At the PET-MAD-S 1.6 (machine-learned potential) level, In2BN2As (Imm2) shows a volume of 14.8 Å³/atom. At the GGA-PBE level, NbVN$_2$ (P3m1) (under uniaxial strain of +1% in the [1$\bar{1}$00] direction) shows a volume of 12.0 Å³/atom. At the GGA-PBE level, InBiS2 (P-6m2) shows a volume of 30.0 Å³/atom. At the GGA-PBE level, cubic perovskite calcium tin oxide (Pm$\bar{3}$m) shows a volume of 13.4 Å³/atom. Experimentally, CaSnO3 (Pm-3m) has a volume of 10.97 Å³/atom (diffraction). According to PET-OMat-S (machine-learned potential), Sn$_3$As$_2$ (Pn$\bar{3}$m) (P = 1.5 GPa) has a volume of 30.5 Å³/atom. At the GGA-PBEsol level, Ta$_3$Nb$_4$VN$_8$ (Cm) (biaxial ε$_∥$ = -1.2%, (001) plane) shows a volume of 10.2 Å³/atom. According to GGA-PBEsol, Mo$_2$Cr$_2$CN$_3$ (P$\bar{6}$m2) (20% unlike-species pairs, P$\bar{6}$m2 ordering) has a volume of 9.0 Å³/atom. At the r2SCAN+D4 level, gamma-magnesium orthosilicate shows a volume of 9.3 Å³/atom. When it is measured, the volume is 9.36 Å³/atom (diffraction). At the GGA-PBEsol level, W$_3$Mn (Pm$\bar{3}$n) (remark: doubtful) shows a volume of 14.5 Å³/atom. According to PBE+U, RbCrF5 (P1) has a volume of 16.8 Å³/atom. At the EAM (force field) level, hcp iron (P6$_3$/mmc) (under uniaxial strain of +3% in the [11$\bar{2}$0] direction) shows a volume of 12.4 Å³/atom. Experimentally, unstrained Fe (Im-3m) has a volume of 11.77 Å³/atom (300 K, diffraction). According to SevenNet-0 (machine-learned potential), zincblende cadmium sulphide has a volume of 26.2 Å³/atom. Experimentally, it has a volume of 24.81 Å³/atom (diffraction). According to PET-OMat-S (machine-learned potential), Cu$_{15}$Al$_4$ (P4/mmm) has a volume of 12.6 Å³/atom. According to WC, bcc tungsten has a volume of 15.8 Å³/atom. Experiment gives it a volume of 15.85 Å³/atom (diffraction). At the PET-OMAD-S (machine-learned potential) level, Ge$_2$SiN$_4$ (Cc) (biaxial ε$_∥$ = +1.5%, (001) plane) shows a volume of 10.9 Å³/atom. At the GFN1-xTB (tight binding) level, ScB$_4$P$_5$ (R3m) shows a volume of 13.4 Å³/atom. At the PET-OMAD-S (machine-learned potential) level, Pt$_{10}$PbSnSi$_2$ (Pmmm) shows a volume of 15.9 Å³/atom. According to PET-OMat-S (machine-learned potential), Rb$_2$MnSe$_2$ (Ibam) (biaxial ε$_∥$ = +2.4%, (100) plane) has a volume of 35.2 Å³/atom. Experiment gives unstrained Rb2MnSe2 (Ibam) a volume of 33.13 Å³/atom (diffraction). According to PET-MAD-S 1.6 (machine-learned potential), hexagonal zinc(II) selenide (biaxial ε$_∥$ = +1%, (0001) plane) has a volume of 23.1 Å³/atom. In the lab, unstrained ZnSe (P63mc) shows a volume of 22.39 Å³/atom (diffraction). According to GGA-PBEsol, MnRuAs (P$\bar{6}$2m) (P = 1.5 GPa) has a volume of 14.1 Å³/atom. In the lab, MnRuAs (P-62m) at ambient pressure shows a volume of 14.76 Å³/atom (diffraction). According to PBE+U, MnSnF$_4$ (C2/c) has a volume of 17.9 Å³/atom. At the r²SCAN level, NiPt (P$\bar{6}$m2) shows a volume of 13.4 Å³/atom. According to DFT-LDA, hcp copper (P6$_3$/mmc) has a volume of 11.0 Å³/atom. Experimentally, Cu (Fm-3m) has a volume of 11.81 Å³/atom (diffraction). At the DFT-LDA level, Fe$_3$Co$_2$Pd$_2$ (R3m) (under uniaxial strain of -2.4% in the [0001] direction) shows a volume of 11.6 Å³/atom. At the PET-OMat-S (machine-learned potential) level, MnCoP (Pnma) shows a volume of 11.3 Å³/atom. In experiments on it, the volume is 11.63 Å³/atom (diffraction). At the GGA-PBE level, IrPt3Ni4Si8 (Pm) shows a volume of 13.8 Å³/atom. At the DFT-LDA level, Ag$_2$In$_2$SSe$_3$ (C2) (under uniaxial strain of -0.75% in the [100] direction) shows a volume of 25.5 Å³/atom. At the PET-MAD-S 1.6 (machine-learned potential) level, CABB (Cs$_2$AgBiBr$_6$) (Fm$\bar{3}$m) (under uniaxial strain of -2.25% in the [111] direction) shows a volume of 36.1 Å³/atom. According to r2SCAN+D3(BJ), SrAu$_5$ (P6/mmm) has a volume of 21.3 Å³/atom. When it is measured, the volume is 21.10 Å³/atom (diffraction). At the PET-OMat-S (machine-learned potential) level, Ga3PAsSb (P3m1) (+1.5% biaxial strain in the (0001) plane) shows a volume of 25.4 Å³/atom. According to GGA-PBEsol, Au4Ag5Sn3 (P3m1) has a volume of 18.6 Å³/atom. According to rev-vdW-DF2, Sr2Bi2Se5 (P-3m1) has a volume of 29.7 Å³/atom.